{"compound": "L10 IrMn", "space_group": "No. 123", "system": "+2.25% [001] uniaxial strain", "method": "DFT-HSE06", "DOS within ~0.4 eV of EF [states/eV per atom]": 0.745, "DOS spin polarization near EF [%]": -7.61, "ω_max(Γ) of the simulation cell [cm⁻¹]": 244.0, "highest spin moment of any atom [μB]": 4.231, "ΔE vs. the undeformed cell [meV atom⁻¹]": 2.319, "longitudinal stress in uniaxial tension (+) or compression (−) [GPa]": 2.291}
{"compound": "Pb2HfZrO6", "space_group": "P1", "method": "DFT-PBEsol", "calculated density [g/cm3]": 9.102, "⟨dNN⟩ [Å]": 2.114, "cell length a [Å]": 4.120, "length of lattice vector b [Å]": 5.842, "c-axis lattice parameter [Å]": 5.914, "average nearest-neighbor distance around Zr (CN = 6) [Å]": 2.100}
{"compound": "SrCa2Te3", "space_group": "No. 164", "method": "DFT-HSE06", "computed min. direct gap [eV]": 3.369}
{"compound": "zinc-blende SiGe", "space_group": "F-43m", "system": "+0.75% uniaxial strain along [110]", "method": "DFT-r2SCAN", "ΔE vs. the undeformed cell [meV atom⁻¹]": 0.539, "longitudinal stress in uniaxial tension (+) or compression (−) [GPa]": 1.182}
{"compound": "Al2Te5", "space_group": "No. 36", "system": "+2% equibiaxial strain in (001)", "method": "DFT (LDA)", "computed band gap Eg [eV]": 0.95}
{"compound": "TeO3 (tellurium(VI) oxide)", "space_group": "No. 167", "system": "+2% [0001] uniaxial strain", "method": "DFT-r2SCAN", "lowest ω_opt(Γ) (< 0 if imaginary) [cm⁻¹]": 221.6, "average high-frequency dielectric constant": 4.622, "n∞ (orientational average)": 2.150}
{"compound": "Ni3SnN", "space_group": "No. 221", "system": "-3% equibiaxial strain in (111)", "method": "BLYP", "DOS within ~0.2 eV of EF [states/eV per atom]": 0.800, "ΔE vs. the undeformed cell [meV atom⁻¹]": 7.301, "average in-plane stress (tensile positive) [GPa]": -3.260}
{"compound": "YBS3", "space_group": "No. 12", "system": "+2.25% equibiaxial strain in (001)", "method": "DD-RSH-CAM", "computed band gap Eg [eV]": 2.44}
{"compound": "NbInO2", "space_group": "No. 166", "method": "DFT-r2SCAN", "calculated density [g/cm3]": 6.914, "⟨dNN⟩ [Å]": 2.201, "cell length a [Å]": 3.019, "c-axis lattice parameter [Å]": 21.89, "mean distance between the niobium site and the 6 closest atoms [Å]": 2.124}
{"compound": "Mg3BeSe2Te2", "space_group": "No. 160", "method": "DFT-PBEsol", "ΔEf [eV/atom]": -0.86}
{"compound": "Zr2AlSi2", "space_group": "C2/c", "method": "revTPSS", "remark": "doubtful: it includes the strain energy of another functional's geometry", "ΔEf [eV/atom]": -0.85}
{"compound": "BaSrLaRuO6", "space_group": "R3", "method": "MACE-MPA-0 (machine-learned potential)", "remark": "not the ground state", "mean atomic volume [A^3/atom]": 15.7}
{"compound": "ordered SrSe0.25Te0.75", "space_group": "No. 65", "system": "using the Ba4SeTe3 cell parameters", "method": "WC", "computed band gap Eg [eV]": 1.95}
{"compound": "SnWPt2S4Se4", "space_group": "No. 12", "method": "rVV10", "bulk modulus [GPa]": 46}
{"compound": "ordered Cs0.5Rb0.5CaSb", "space_group": "No. 99", "method": "SCAN+rVV10", "mean atomic volume [A^3/atom]": 41.8}
{"compound": "β-nickel monoaluminide", "method": "PBEsol+DMFT", "max. long-lived d moment (PM state) [μB]": 0.049, "largest instantaneous d-shell magnetic moment [μB]": 0.931, "quasiparticle mass enhancement factor m*/mb": 1.160}
{"compound": "PbCd2SeS2", "space_group": "No. 8", "method": "DFT-PBEsol", "static relative permittivity": 11.4}
{"compound": "ZrHfAg", "space_group": "No. 129", "method": "SG4", "mean atomic volume [A^3/atom]": 20.2}
{"compound": "ordered K0.5Na0.5NbO3", "space_group": "No. 160", "method": "DFT-PBEsol", "polycrystalline shear modulus in the Voigt-Reuss-Hill approximation [GPa]": 28.85, "Young's modulus (Voigt–Reuss–Hill average) [GPa]": 81.09, "elastic stiffness coefficient c11 [GPa]": 240.4, "elastic stiffness coefficient c12 [GPa]": 112.6, "elastic stiffness coefficient c13 [GPa]": 87.87, "elastic stiffness coefficient c33 [GPa]": 231.5, "expt.": "K0.5Na0.5NbO3 (alloy, Amm2): Young's modulus 102 GPa (298 K, poled ceramic, constant field); K0.5Na0.5NbO3 (alloy, Amm2): shear modulus 47.2 GPa (resonant ultrasound spectroscopy)"}
{"compound": "TaTiZnGa", "space_group": "No. 119", "method": "r2SCAN+SOC", "DOS within ~0.2 eV of EF [states/eV per atom]": 0.545, "mean magnitude of the group velocity on the Fermi surface [10⁵ m/s]": 4.452}
{"compound": "CsRbPb2STe2", "space_group": "Cm", "method": "DFT-PBEsol", "lowest ω_opt(Γ) (< 0 if imaginary) [cm⁻¹]": 17.99}
{"compound": "Zr3TaC", "space_group": "No. 221", "method": "SevenNet-l3i5 (machine-learned potential)", "remark": "without LO-TO splitting", "highest optical phonon frequency at Γ [cm⁻¹]": 413}
{"compound": "Zn2Ge2P3Bi", "space_group": "No. 5", "method": "DFT-r2SCAN", "calculated density [g/cm3]": 5.372, "⟨dNN⟩ [Å]": 2.397, "cell length a [Å]": 12.47, "length of lattice vector b [Å]": 5.623, "c-axis lattice parameter [Å]": 5.694, "β (conventional cell) [degrees]": 116.5}
{"compound": "CaPbTe2", "space_group": "No. 123", "method": "DFT-HSE06", "mean atomic volume [A^3/atom]": 33.7}
{"compound": "LiMgBO3", "space_group": "P-1", "system": "on the lattice of LiCdBO3", "method": "DFT-PBEsol", "computed band gap Eg [eV]": 4.01}
{"compound": "K2RbPS4", "space_group": "No. 121", "method": "r2SCAN+SOC", "ΔEf [eV/atom]": -1.13}
{"compound": "ZnCo3Al2", "space_group": "No. 123", "system": "using the MgCo3Al2 cell parameters", "method": "SCAN", "DOS within ~0.2 eV of EF [states/eV per atom]": 0.318}
{"compound": "Y3Rh2In", "space_group": "No. 123", "method": "DFT (LDA)", "DOS within ~0.2 eV of EF [states/eV per atom]": 0.536}
{"compound": "Cd2HgZn3S6", "space_group": "No. 156", "system": "+2% (10-10) biaxial strain, out-of-plane dimension fixed", "method": "GLLB-SC", "computed band gap Eg [eV]": 1.69}
{"compound": "LaOsSi3", "space_group": "No. 107", "system": "-2% equibiaxial strain in (001)", "method": "SCAN+rVV10", "computed band gap Eg [eV]": 0.00}
{"compound": "Ta2NbAl9", "space_group": "Fmmm", "method": "DFT (LDA)", "computed band gap Eg [eV]": 0.00}
{"compound": "K4Br2IClF4", "space_group": "No. 38", "method": "SevenNet-l3i5 (machine-learned potential)", "mean atomic volume [A^3/atom]": 26.0}